| Formula | Symmetry | Case | Functional | Remark | Result | expt. |
|---|---|---|---|---|---|---|
| VMnSn2Sb2 | F222, #22 | - | r2SCAN+rVV10 | - | formation energy from the elements -0.1 eV per atom | - |
| Co6OsAl | P-6m2, #187 | - | r2SCAN meta-GGA | - | crystallographic density Dx 10.51 g cm⁻³; E_compound − E_competing phases 192 meV atom⁻¹; atomisation energy per atom 4.95 eV per atom; N(EF) 0.93 per eV per atom | - |
| CsZnAlF6 | Imma | - | HSE06 hybrid DFT | - | theoretical direct band gap 7.62 eV | - |
| GaOF | Pmmn, #59 | - | G₀W₀@r2SCAN | - | theoretical Eg^G₀W₀ 6.18 eV | - |
| GdSb17As6TeS35 | P1 | - | r2SCAN+rVV10 | - | crystallographic density Dx 4.40 g cm⁻³; E_compound − E_competing phases 23 meV atom⁻¹; atomisation energy per atom 3.35 eV per atom | - |
| Cs2NaAsO3 | P2_13, #198 | - | r2SCAN+rVV10 | - | average volume per atom 24 A^3/atom | - |
| NaLaTi2O6 | Cmmm, #65 | - | r2SCAN meta-GGA | - | average volume per atom 12 A^3/atom | - |
| SrBeBiH | P-3m1 | - | r2SCAN meta-GGA | - | net spin moment 0.0 μB/atom | - |
| HoCd2NbO6 | P2_1, #4 | - | HSE06 hybrid DFT | 4f levels left out | theoretical band-gap energy 4.3 eV | - |
| Cd2Sn2TeI6 | P-3m1, #164 | interstitial H atom (H_i) | r2SCAN+rVV10, against HSE06's band edges | - | depth of the donor charge transition level from the CBM 1.20 eV; acceptor ionization energy ΔEA from the valence band edge 0.19 eV; ionization energy of the deepest defect level, measured from the nearer band edge 0.19 eV; formation energy of H_i⁺ at the VBM 1.72 eV | - |
| Ag2Ga2TeS3 | C2, #5 | - | r2SCAN meta-GGA | - | crystallographic density Dx 5.10 g cm⁻³; E_compound − E_competing phases 25 meV atom⁻¹; atomisation energy per atom 3.35 eV per atom | - |
| Li4GaAl3Te4Se4 | P1, #1 | - | an optimally tuned hybrid with spin-orbit coupling | - | theoretical band-gap energy 3.4 eV | - |
| LiGdHg14Be4Se20(-111) surface | P1, #1 | - | r2SCAN+rVV10 | - | surface energy per unit area 0.5 J m⁻² | - |
| LiHgGaS3 | Cc, #9 | - | derived from HSE06, and from the study of doping limits (r2SCAN, against HSE06's band edges) | - | energy span from the hole-doping limit to the electron-doping limit 1.15 eV | - |
| In3Te2 | R-3m, #166 | - | r2SCAN+rVV10 | - | crystallographic density Dx 6.59 g cm⁻³; E_compound − E_competing phases 39 meV atom⁻¹; atomisation energy per atom 2.90 eV per atom; N(EF) 0.32 per eV per atom | - |
| Ni2Pt8Cu3Zn2Al | P4/mmm | (100) surface | r2SCAN meta-GGA | - | surface energy per unit area 2.0 J m⁻² | - |
| Zr2Ge3Te | Cmcm, #63 | - | r2SCAN meta-GGA | - | average volume per atom 21 A^3/atom | - |
| ZnCrO4 | I-4, #82 | - | HSE06 hybrid DFT | - | theoretical band-gap energy 3.9 eV | - |
| Ag2BiIClF3 | P-1 | - | the Bethe-Salpeter equation (on r2SCAN's bands) | - | BSE binding energy of the lowest singlet exciton 0.499 eV; E(first bright exciton) − E(S1) 0.000 meV; energy difference ΔE between the first non-dark singlet state and the lowest singlet state 0.000 meV; total oscillator strength density of the lowest-lying bright exciton 0.47 per nm³; polarization-maximized oscillator strength of the lowest bright excitonic transition 1.4 per nm³ | - |
| ZnGaAlO4 | P4122 | - | r2SCAN meta-GGA | - | formation energy from the elements -2.5 eV per atom | - |
| Ba7Sr6Cd(O2)14 | P-1, #2 | - | r2SCAN meta-GGA | - | net spin moment 0.0 μB/atom | - |
| Li2CaMg2GeTe2 | R-3m | neutral Te vacancy | r2SCAN+rVV10 | - | vacancy-induced Δμ_tot 0.00 μB | - |
| Na8La10N2S17 | Cm, #8 | - | r2SCAN meta-GGA | - | ε_elec from r2SCAN 5.07 | - |
| SrHf7O15 | P-1, #2 | - | HSE06 hybrid DFT | - | theoretical direct band gap 5.91 eV; theoretical band gap with SOC 5.87 eV | - |
| Sr7Sn23Sb2O32 | P1, #1 | - | HSE06 hybrid DFT | - | net spin moment 0.0 μB/atom | - |
| CuMgZnAlS4 | I-4, #82 | Ni substituting for Cu (NiCu) | r2SCAN, against HSE06's band edges | - | depth of the donor charge transition level from the CBM 2.29 eV; acceptor ionization energy ΔEA from the valence band edge 2.76 eV; ionization energy of the deepest defect level, measured from the nearer band edge 1.03 eV; E_peak of the acceptor emission 2.02 eV; classical carrier capture barrier ΔEb 3.81 eV | - |
| CsY18N18 | P4/mmm | - | r2SCAN+rVV10 | - | K0 68 GPa | - |
| Nb3Te4 | P6_3/m, #176 | - | r2SCAN meta-GGA | - | K0 62 GPa | bulk modulus = 70 GPa (synchrotron powder X-ray diffraction in a diamond anvil cell) |
| Ge39TcTe8Se32 | P1, #1 | - | r2SCAN meta-GGA | - | max. atomic moment 3.45 μB; magnetisation μ0M 0.00 T; energy advantage of parallel spin alignment over the best alternative arrangement -3 meV per magnetic atom | - |
| Ag2SiTe3 | Imm2, #44 | - | r2SCAN+rVV10 | - | energy cost of the most favourable interchange of two atoms of different species 1.06 eV | - |
| Ni9Pd4SiTe25 | P3, #143 | - | r2SCAN meta-GGA | - | formation energy from the elements -0.2 eV per atom | - |
| brownmillerite Ba2In2O5(110) surface | - | - | r2SCAN meta-GGA | may be polar | surface energy per unit area 1.3 J m⁻² | - |